Calculated properties

According to Stillinger-Weber (force field), Hg3ZnS2Se2 (#8) has a bulk modulus B_0 of 64 GPa.
According to GGA-PBEsol, tetragonal Ruddlesden-Popper Sr3Hf2O7 (at 1.5 GPa) has a CBM effective mass of 0.48 m0.
According to GGA-PBEsol, CoF2 (P42/mnm) has a largest local spin magnetic moment μ_spin of 2.530 μB. Measurements on it find an ordered moment of 2.57 μB (rutile, powder, for Co, neutron diffraction).
According to r²SCAN, Sr2MgWO6 (I4/m) (-1% biaxial strain in the (001) plane) has a strain energy E_s of 1.976 meV per atom and an average in-plane stress (tensile positive) of -2.598 GPa.